{"formula": "Cr", "sg": "Im-3m", "xc": "TPSS", "density of states within about 0.4 eV of the Fermi energy [states/eV per atom]": 0.767}
{"formula": "ε-Ti2N", "case": "(001) slab, 4.5 Å thick", "xc": "PBE", "remark": "doubtful: it includes the strain energy of another functional's geometry", "surface energy per unit area [J/m^2]": 2.7}
{"formula": "GeSi4C", "sg": "P3m1", "case": "neutral germanium vacancy, relative to the pure elements, supercell of 24 atoms", "xc": "r2SCAN", "formation enthalpy [eV]": 2.5}
{"formula": "L12 Au3Ni", "case": "(111) slab, 9.1 Å thick", "xc": "PBEsol", "surface energy per unit area [J/m^2]": 1.2}
{"formula": "α-GeS", "case": "freestanding sheet, layer number N = 1", "experiment": "GeS (orthorhombic (GeS-type, Pnma)): ionisation energy = 5.7 eV (photoemission)", "xc": "rev-vdW-DF2", "ionization potential [eV]": 5.1}
{"formula": "Hg2K", "sg": "Imma", "case": "sodium dopant on a potassium site, site fraction 1/8", "xc": "PBEsol", "density of states within about 0.4 eV of the Fermi energy [states/eV per atom]": 0.454}
{"formula": "rhombohedral GeSe", "sg": "R3m", "case": "freestanding sheet, number of layers: 2", "experiment": "GeSe (Pnma): band gap = 1.26 eV (nanostructure, 4 layers, diffuse reflectance)", "xc": "HSE06", "theoretical electronic band gap [eV]": 1.4}
{"formula": "CoNiB", "sg": "Ima2", "case": "Mn substituting for Co, 12.5% Mn", "xc": "PBEsol", "density of states within about 0.4 eV of the Fermi energy [states/eV per atom]": 0.959, "spin polarization P close to the Fermi level [%]": -21.62, "total spin moment per cell [μ_B]": 6.53, "largest single-site spin moment (m_max) [μ_B]": 2.275}
{"formula": "GaAl3PAs3", "sg": "R3m", "xc": "PBE", "theoretical widest band gap in the vicinity of the Fermi level [eV]": 1.139, "theoretical HOMO-LUMO gap [eV]": 1.139}
{"formula": "PtPdSTe", "sg": "R3m", "case": "freestanding sheet, layer number N = 1", "xc": "r2SCAN+D3(BJ)", "remark": "doubtful", "work function φ [eV]": 5.8}
{"formula": "Ni2B", "sg": "I4/mcm", "case": "(100) slab, 4.9 Å thick", "experiment": "bulk Ni2B (I4/mcm): band gap = 0 eV (metallic, no gap)", "xc": "LDA", "theoretical electronic band gap [eV]": 0.0}
{"formula": "SnGe2Si3N8", "sg": "Pm", "case": "Sb substituting for Ge (site 1 of 2), 1 in 4", "xc": "PBEsol", "theoretical widest band gap in the vicinity of the Fermi level [eV]": 1.621, "theoretical HOMO-LUMO gap [eV]": 0.000}
{"formula": "HfSTe", "sg": "P3m1", "case": "neutral hafnium vacancy, relative to the pure elements, supercell of 27 atoms", "xc": "PET-OMAD-S (machine-learned potential)", "remark": "doubtful: it includes the strain energy of another functional's geometry", "formation enthalpy [eV]": 4.6}
{"formula": "demicheleite-(I) (BiSI)", "case": "neutral antisite bismuth on the sulfur sublattice, relative to the pure elements, supercell of 24 atoms", "xc": "r2SCAN+D3(BJ)", "formation enthalpy [eV]": 2.1}
{"formula": "CaSrSi", "sg": "Pnma", "case": "(001) slab, 13.5 Å thick", "xc": "PBEsol", "ionization potential [eV]": 2.5}
{"formula": "GeSiCSn", "sg": "P3m1", "case": "arsenic dopant on a tin site, site fraction 1/9", "xc": "PBE+D3", "density of states within about 0.4 eV of the Fermi energy [states/eV per atom]": 0.120}
{"formula": "B1 LiCl", "case": "(110) slab, 8.9 Å thick", "xc": "HSE06@PBE", "electron affinity χ [eV]": 1.4}
{"formula": "ordered GeS1.25Se0.75", "case": "freestanding sheet", "xc": "rSCAN", "remark": "doubtful", "electron affinity χ [eV]": 5.7}
{"formula": "ordered PbS0.5Se0.5", "sg": "R-3m", "case": "(11-20) slab, 4.3 Å thick", "xc": "LAK", "remark": "doubtful: it includes the strain energy of another functional's geometry", "surface energy per unit area [J/m^2]": 0.2}
{"formula": "ilmenite-type NaNbO3", "sg": "R-3", "case": "neutral Nb-on-Na antisite, 40-atom cell", "xc": "PBE", "total spin moment per cell [μ_B]": 2, "largest single-site spin moment (m_max) [μ_B]": 1.155}
{"formula": "CrSi", "sg": "P213", "case": "(001) surface, 9.1 Å film", "xc": "r2SCAN", "remark": "doubtful", "density of states within about 0.2 eV of the Fermi energy [states/eV per atom]": 0.931}
{"formula": "Al2CdS2O2", "sg": "Imma", "xc": "r2SCAN", "electron band mass [mₑ]": 0.31}
{"formula": "ilmenite-type SnZnO3", "sg": "R-3", "xc": "PBE", "atomic volume [Å³ per atom]": 12}
{"formula": "wurtzite CdO", "sg": "P63mc", "case": "(11-20) surface, 5.5 Å film", "xc": "PBEsol", "electron affinity χ [eV]": 4.9}
{"formula": "epsilon-CoSi", "experiment": "formation enthalpy = -24 kcal/mol (FeSi type)", "xc": "PBEsol", "ΔH_f [eV atom⁻¹]": -0.7}
{"formula": "TiO2", "case": "(001) surface slab, approximately 9 Å thick", "xc": "LDA", "ionization potential [eV]": 6.8}
{"formula": "AlBNAs", "sg": "P1", "case": "neutral N vacancy, 36-atom cell, from the pure elements", "xc": "r2SCAN", "remark": "doubtful: it includes the strain energy of another functional's geometry", "formation enthalpy [eV]": 3.4}
{"formula": "RuO2", "sg": "P4_2/mnm", "experiment": "formation enthalpy = -305 kJ/mol (tetragonal, 298 K)", "xc": "PBE", "remark": "doubtful: it includes the strain energy of another functional's geometry", "ΔH_f [eV atom⁻¹]": -1.0}
{"formula": "NbAsP", "sg": "C2/m", "xc": "RPBE", "theoretical HOMO-LUMO gap [eV]": 0.000}
{"formula": "CoFe2Mn", "sg": "P3m1", "xc": "PBEsol", "lowest Γ-point phonon frequency excluding acoustic modes (imaginary reported as negative) [1/cm]": 155.3}
{"formula": "Zn3InGaO6", "sg": "R3m", "case": "Ge substituting for In, 1 in 4", "xc": "PBE", "remark": "doubtful", "substitution energy E_sub [eV]": 1.1}
{"formula": "ZnPt3O6", "sg": "Cmmm", "case": "neutral oxygen vacancy (4-fold site), relative to the pure elements, supercell of 30 atoms", "xc": "PBEsol", "formation enthalpy [eV]": 3.1}